DFT results

crystal & symmetry & system & method & remark & result & measured \\
\hline
trigonal ScAlTe₂ & P-3m1, no. 164 & 4/4 superlattice & r²SCAN+D3(BJ)-ATM & - & energy of formation -0.8 eV/atom & - \\
orthorhombic Rb₂AgAuC₄ & Pmmm, no. 47 & 1/1 superlattice & AK13 & - & mean electron mass 0.51 m_e & - \\
tetragonal MoWB & P4/mbm, no. 127 & 1/1 superlattice & DFT-r2SCAN & - & energy of formation -0.3 eV/atom & - \\
CdInBiSe & R3m & - & DFT-PBEsol & - & energy of formation -0.2 eV/atom & - \\
tetragonal InBiV₂O₈ & I-4, no. 82 & 1/1 superlattice & MS0 & - & onset of strong absorption (10 per μm) 2.586 eV; reflectance at 589 nm 23.13 %; refractive index at 589 nm 2.853; extinction coefficient at 589 nm 0.000; refractive index at 193 nm 2.588; extinction coefficient at 193 nm 1.609 & - \\
Sr2Y2CuAgSeSTe4 & Cm & 2 + 2 superlattice & DFT-HSE06 & - & calculated band gap 1.5 eV & - \\
orthorhombic Ti₄InPb & Amm2, no. 38 & 1/1 superlattice & PET-OMat-S (machine-learned potential) & - & elastic Debye temperature 273.5 K & - \\
cubic W₃Ge & Pm-3n, no. 223 & - & DFT-r2SCAN & - & volume 15 Å³/atom & - \\
rock-salt manganese(II) selenide & - & - & DFT-r2SCAN & not the ground state & volume 20 Å³/atom & volume 20.66 Å³/atom (diffraction) \\
hexagonal Ti₆AlSn & P-6m2, no. 187 & 1/1 superlattice & SevenNet-0 (machine-learned potential) & - & shear modulus (Hill average) 16.20 GPa; Young's modulus (Hill average) 46.33 GPa; highest zone-centre vibration of the computed cell 209.7 cm⁻¹; Poisson's ratio (Hill average) 0.430; longitudinal speed of sound in a polycrystal 5.064 km/s; transverse speed of sound in a polycrystal 1.771 km/s & - \\
orthorhombic MoWCr₁₀ & Pmma, no. 51 & 2/2 superlattice & DFT-PBEsol & - & volume 12 Å³/atom & - \\
Zr4FeCo & I422 & - & DFT-HSE06 & - & calculated band gap 0.0 eV & - \\
monoclinic NbCrB₃ & C2/m, no. 12 & 2/2 superlattice & DFT-PBEsol & - & energy of formation -0.6 eV/atom & - \\
PtAu5 & P4/mmm & - & DFT-r2SCAN & - & calculated band gap 0.0 eV & - \\
trigonal TiMoS₂TeSe & P3m1, no. 156 & 2/2 superlattice & r²SCAN+rVV10 & - & volume 21 Å³/atom & - \\
orthorhombic MoAsP & Pca2₁, no. 29 & 2/2 superlattice & DFT-r2SCAN & - & calculated band gap 0.0 eV & - \\